The (100) surface of CuSe2 in Pnnm (12.5 Å film) was studied in r2SCAN+rVV10, where its work function equals 5.20 eV.
Within PBE, the (010) surface of CuAl3 in C2/m (7.0 Å film) is found to have a work function of 3.95 eV.
Within LDA, a (0 0 1) slab of Au2AgSn in Cmcm, No. 63 (7.4 Å thick layer) is found to have a work function of 4.95 eV.
The (110) surface of half-Heusler ZrNiSn in F-43m (6.4 Å film) was studied in HSE06, where its work function equals 3.96 eV.
Within PBEsol, a (1 0 0) slab of LaIrSi3 in I4mm, No. 107 (8.5 Å thick layer) is found to have a work function of 4.11 eV.
The (100) surface of MnCoF4 in Cmmm (10.1 Å film) was studied in PBEsol (remark: not the ground state), where its work function equals 5.24 eV.
The (010) surface of TiNbO4 in Cmmm (6.7 Å film) was studied in r2SCAN, where its work function equals 4.04 eV.
When the (110) surface of Al (Fm-3m) is measured, the work function is 4.28 eV (fcc, (110) face). A (1 1 0) slab of Al (8.5 Å thick layer) was studied in PBE, where its work function equals 3.83 eV.
A (11-20) slab of TiTaCN in R3m, No. 160 (9.2 Å thick layer) was studied in BLYP, where its work function equals 3.01 eV.
A (0 1 0) slab of Hf2Ta3C5 in Immm, No. 71 (4.5 Å thick layer) was studied in PBE, where its work function equals 3.33 eV.
When the (111) surface of Pd (Fm-3m) is measured, the work function is 5.55 eV ((111) face). The (111) surface of Pd in Fm-3m (4.5 Å film) was studied in PBEsol, where its work function equals 5.36 eV.
Within PBE, a 2D form of CuAlSe2 in Amm2, No. 38 (3 monolayers) (remark: doubtful) is found to have a work function of 4.29 eV.
Within PBEsol, a 2D form of HfTe5 in Cmcm, No. 63 (2 monolayers) is found to have a work function of 4.29 eV.
A (11-20) slab of ZrMoN2 in P-6m2, No. 187 (7.5 Å thick layer) was studied in PBEsol, where its work function equals 3.77 eV.
The (11-20) surface of YAl2Si2 in P-3m1 (6.3 Å film) was studied in WC, where its work function equals 4.08 eV.
Within PBEsol, a (100)-cut slab of CaPd2As2 (~9 Å thick, indexed on the ordered crystal's axes, outermost As replaced by Si) is found to have a work function of 4.13 eV.
Within LDA, a (1 0 0) slab of Co2NiSi6 in Immm, No. 71 (5.7 Å thick layer) is found to have a work function of 5.06 eV.
Within BLYP, the neutral S vacancy (site 2 of 2) in a sheet of Zr2S2SeTe (36-atom host supercell) is found to have a work function of 4.47 eV.
P at the S position (next to 1 Nb and 2 W) in a sheet of NbWS4 (12.5% P-doped) was studied in r2SCAN (remark: doubtful), where its work function equals 5.99 eV.
Within LDA, the (110) surface of TiMoN in I41md (7.4 Å film) is found to have a work function of 3.80 eV.
A (11-20) slab of FePt in R-3m, No. 166 (6.7 Å thick layer) was studied in PBEsol, where its work function equals 4.75 eV.
A (11-20) slab of HfZrVN3 in P3m1, No. 156 (6.3 Å thick layer) was studied in PBE (remark: doubtful), where its work function equals 3.23 eV.
Within r2SCAN+rVV10, a (11-20) slab of C2Si in P3m1, No. 156 (7.3 Å thick layer) is found to have a work function of 4.90 eV.
A (0 1 0) slab of PdAuSn8 in C222, No. 21 (5.8 Å thick layer) was studied in r2SCAN, where its work function equals 4.27 eV.